{"compound": "AlAu₆Zr", "space_group": "P4/mmm", "method": "MACE-MPA-0 (machine-learned potential)", "shear modulus (Hill average) [GPa]": 14.06, "Young's modulus (Hill average) [GPa]": 40.70, "elastic constant C11 [GPa]": 139.4, "elastic constant C12 [GPa]": 117.8, "elastic constant C13 [GPa]": 122.5, "elastic constant C33 [GPa]": 145.8}
{"compound": "GaN₆Sc₃Y₂", "space_group": "P6̄m2", "method": "DFT (PBEsol)", "remark": "without LO-TO splitting", "top optical phonon [cm-1]": 757}
{"compound": "CoLaNiP₂", "space_group": "I4̄m2", "system": "+1% biaxial strain in the (001) plane", "method": "HSE12", "remark": "doubtful: it relaxed to a cell whose proportions differ from the given one's by over 8%", "density of states within about 0.2 eV of the Fermi level [states/eV per atom]": 0.300, "spin polarisation near the Fermi level [%]": -1.39, "largest spin moment on one atom [μB]": 1.872, "energy relative to the unstrained cell [meV/atom]": 1.568, "mean in-plane stress, positive in tension [GPa]": 1.543}
{"compound": "BaCu₂GeSe₄", "space_group": "I222", "method": "r2SCAN+rVV10", "volume [Å³/atom]": 25}
{"compound": "Br₅Cs₂ITh", "space_group": "I4mm", "system": "-0.8% uniaxial strain along [100]", "method": "PET-MAD-S 1.6 (machine-learned potential)", "volume [Å³/atom]": 41}
{"compound": "TiVAs", "space_group": "P4/nmm", "method": "hybrid DFT (HSE06)", "energy of formation [eV/atom]": -0.6}
{"compound": "TiPd2Zn", "space_group": "I4/mmm", "method": "MACE-MPA-0 (machine-learned potential)", "bulk modulus [GPa]": 140}
{"compound": "As₂In₄NP", "space_group": "Cm", "system": "+3% uniaxial strain along [001], other dimensions held", "method": "DFT (r2SCAN)", "mean distance to the nearest neighbour [Å]": 2.413, "shortest distance from As to its first shell of neighbours [Å]": 2.580, "longest distance from As to its first shell of neighbours [Å]": 2.751}
{"compound": "Cd₃ClI₂P", "space_group": "Pm", "method": "DFT (r2SCAN)", "volume [Å³/atom]": 34}
{"compound": "Cu₃Si", "space_group": "P4/mmm", "method": "DFT (PBEsol)", "volume [Å³/atom]": 12}
{"compound": "AuCrSe₄", "space_group": "P2/m", "method": "DFT-LDA", "remark": "doubtful: it includes the strain energy of another functional's geometry", "energy of formation [eV/atom]": -0.2}
{"compound": "GaN₆Sc₂Y₃", "space_group": "Cmmm", "method": "DFT (r2SCAN)", "hole mass (harmonic mean over directions) [m_e]": 0.325, "shear modulus (Hill average) [GPa]": 127.8, "Young's modulus (Hill average) [GPa]": 310.0, "Poisson's ratio (Hill average)": 0.213, "longitudinal speed of sound in a polycrystal [km/s]": 8.028}
{"compound": "BaC2N2S2", "space_group": "C2/c", "method": "DFT (r2SCAN)", "mean distance from Ba to its 4 nearest neighbours [Å]": 2.841}
{"compound": "Ir₃W", "space_group": "Pm3̄m", "method": "revTPSS", "remark": "doubtful: it includes the strain energy of another functional's geometry", "energy of formation [eV/atom]": -0.3}
{"compound": "CaPbS₂", "space_group": "C2/m", "method": "r2SCANh", "calculated smallest direct gap [eV]": 2.785}
{"compound": "N₂SSbSe", "space_group": "C2/m", "method": "r2SCAN+D3(BJ)", "energy of formation [eV/atom]": -0.1}
{"compound": "BaMoO₄", "space_group": "I4₁/a", "system": "on the lattice of PbMoO4", "method": "DFT (r2SCAN)", "mean distance to the nearest neighbour [Å]": 1.906, "mean distance from the Ba site to its 8 nearest neighbours [Å]": 2.640}
{"compound": "Ca2Au3Ga", "space_group": "Pmm2", "method": "hybrid DFT (HSE06)", "energy of formation [eV/atom]": -0.7}
{"compound": "Hg₇Se₆Te", "space_group": "R3m", "system": "at 1 GPa", "method": "DFT (r2SCAN)", "change in volume [%]": -1.955}
{"compound": "YRhSi", "space_group": "P4/nmm", "method": "DFT-LDA", "calculated band gap [eV]": 0.0}
{"compound": "S₂Se₂TeZn₅", "space_group": "I4̄m2", "method": "Stillinger-Weber (force field)", "remark": "without LO-TO splitting", "top optical phonon [cm-1]": 443}
{"compound": "CuInPdTi", "space_group": "F4̄3m", "method": "AM05", "energy of formation [eV/atom]": -0.4}
{"compound": "AuHfNiTi", "space_group": "P4mm", "method": "DFT (r2SCAN)", "volume [Å³/atom]": 16}
{"compound": "KLaTi2O6", "space_group": "C2/m", "system": "+1% uniaxial strain along [010]", "method": "hybrid DFT (HSE06)", "calculated smallest direct gap [eV]": 5.162}
{"compound": "OTiY₃", "space_group": "Pm3̄m", "method": "SevenNet-l3i5 (machine-learned potential)", "energy of formation [eV/atom]": -1.1}
{"compound": "AuAlSSe", "space_group": "Pm", "method": "HISS", "calculated smallest direct gap [eV]": 1.546}
{"compound": "Cu₃Mg₂Ni", "space_group": "P3̄m1", "method": "DFT (PBEsol)", "energy of formation [eV/atom]": 0.2}
{"compound": "Ir₂MgSc₃", "space_group": "P4/mmm", "method": "DFT (r2SCAN)", "density [g/cm³]": 7.744, "mean distance to the nearest neighbour [Å]": 2.815, "lattice constant a [Å]": 3.128, "lattice constant c [Å]": 11.91, "mean distance from the Ir site to its 8 nearest neighbours [Å]": 2.771}
{"compound": "Cd₂HgS₅Zn₂", "space_group": "R3m", "method": "PET-OMAD-S+D3(BJ) (machine-learned potential)", "lowest optical phonon at the zone centre (negative if imaginary) [cm⁻¹]": 23.94, "mean lattice thermal conductivity at 300 K [W/(m K)]": 2.196, "lattice thermal conductivity across the c axis at 300 K [W/(m K)]": 2.927, "lattice thermal conductivity along the c axis at 300 K [W/(m K)]": 0.733, "mean lattice thermal conductivity at 300 K with a single isotope of each element [W/(m K)]": 2.265}
{"compound": "Al₄In₃P₇", "space_group": "R3m", "method": "HSE12s+SOC", "calculated smallest direct gap [eV]": 2.519}
{"compound": "Mg2HgO3", "space_group": "P42/mmc", "method": "DFT (PBEsol)", "remark": "doubtful", "hole mass (harmonic mean over directions) [m_e]": 1.059}
{"compound": "L12 TiPt3", "space_group": "Pm-3m", "method": "LAK", "volume [Å³/atom]": 16, "experiment": "volume = 14.80 Å³/atom (diffraction)"}